First-principles data

Crystal, Space group, System, Method, Remark, Result, experiment
ordered Hf₀.₂₅Zr₀.₂₅Ti₀.₅O₂, #5, -, PBEsol, -, mean distance from Hf to its 6 nearest neighbours 2.058 Å; mean distance from Zr to its 6 nearest neighbours 2.074 Å, -
As₃Ga₆NPSb, #8, -, r2SCAN, doubtful: it includes the strain energy of another functional's geometry, energy of mixing from Ga6P2As3Sb and Ga6N2As3Sb in the Cm structure -7.067 meV/atom, -
WSSe, -, sheet, HSE06@PBE, doubtful, electron affinity 3.71 eV, -
AgAl, #166, "neutral vacant Al site, 32-atom cell", PBE, -, density of states within about 0.4 eV of the Fermi level 0.354 states/eV per atom, -
BiNa₃O₄, #65, "O-site N (6-fold site), under -0.8% of biaxial strain in the (001) plane (on the ordered crystal's own axes), 6.25% N", HSE06@PBE, -, computed widest gap near the Fermi level 2.018 eV; computed gap between filled and empty levels 2.018 eV; net spin moment of the cell 1 μB; largest spin moment on one atom 0.281 μB, "undoped BiNa3O4 (monoclinic, P2/c): band gap 2.61 eV (powder)"
CdCu₃S₄, #156, "neutral vacant S site (site 4 of 4), 32-atom cell, from the pure elements", PBE, doubtful: it includes the strain energy of another functional's geometry, formation energy 0.69 eV, -
α-quartz GeO2, P3221, -, PBE, -, volume 14.4 Å³ per atom, "volume 13.54 Å³/atom (298 K, diffraction)"
NbCd3, Pm-3m, "(111) surface, 4.9 Å film", r2SCAN, -, surface energy 1.18 J/m², -
RuS₂, #58, "(001) facet, 9.0 Å film", PBE, -, electron affinity 4.88 eV, -
rock-salt AgCl, #225, "(001) facet, 16.8 Å film", PBEsol, -, computed smallest direct gap 2.104 eV, bulk AgCl (Fm-3m): smallest direct gap 5.15 eV
3R-MoS₂, #160, "2D sheet, 2 layers", r2SCAN+D3(BJ), doubtful, ionization potential 5.60 eV, "MoS2 (2H monolayer, P63/mmc): ionisation energy 6.02 eV (monolayer, UPS)"
In3As2P, Cm, -, PBE, -, volume 28.5 Å³ per atom, -